DFT results

At the DFT (PBEsol) level, AlAuTi (space group I4mm, #107) (remark: without LO-TO splitting) shows a top optical phonon of 310 cm-1.

At the HISS level, CdPbSeTe (space group P3m1, #156) (constrained to the CdSnSeTe lattice) shows a computed band gap of 0.2 eV.

According to DFT (PBEsol), CuMgPt6 (space group Fm-3m, #225) (remark: doubtful) has a density of states within about 0.2 eV of the Fermi level of 0.809 states/eV per atom.

According to DFT (PBEsol), AlRbSi (space group P-6m2, #187) (remark: without LO-TO splitting) has a top optical phonon of 436 cm-1.

At the r2SCAN+rVV10+SOC level, CMo2Si2 (space group P63/mmc, #194) shows a volume of 14 Å³/atom.

At the hybrid DFT (HSE06) level, CaSnZn (space group F-43m, #216) shows a density of states within about 0.2 eV of the Fermi level of 0.090 states/eV per atom, a shear modulus (Hill average) of 32.62 GPa, a Young's modulus (Hill average) of 79.50 GPa, an elastic constant C11 of 94.70 GPa, an elastic constant C12 of 23.30 GPa and an elastic constant C44 of 30.71 GPa.

At the HSE06+D3(BJ) level, 1T-S2Ti (space group P-3m1, #164) (shear strain of +2.4% between the [1-100] and [11-20] directions) (remark: doubtful) shows a computed band gap of 0.3 eV. As measured, unstrained S2Ti (C6, P-3m1) has an optical gap of 0.7 eV (298 K, Ti1+xS2, x near 0).

At the DFT (r2SCAN) level, MoSi2Ta2Zr (space group Fmm2, #42) shows a density of states within about 0.2 eV of the Fermi level of 0.583 states/eV per atom, a Drude plasma energy (mean over directions) of 2.978 eV and a resistivity times mean free path, ρλ (mean over directions) of 20.09 10⁻¹⁶ Ω m².

According to BEEF-vdW, In3Tl3AlAs7 (space group R3m) (remark: doubtful: it includes the strain energy of another functional's geometry) has an energy of formation of 0.0 eV/atom.

At the hybrid DFT (HSE06) level, ScCd3AlO6 (space group R3m) (at 16 GPa) shows a change in volume of -9.118 %.

According to DFT (r2SCAN), Fe3Ga2InIr3Ti3 (space group Imm2, #44) has a volume of 14 Å³/atom.

According to hybrid DFT (HSE06), FeB-type BMn ((100) biaxial strain, ε = -2%) (remark: doubtful) has a volume of 9 Å³/atom. In the lab, unstrained BMn (Pnma) shows a volume of 8.59 Å³/atom (300 K, diffraction).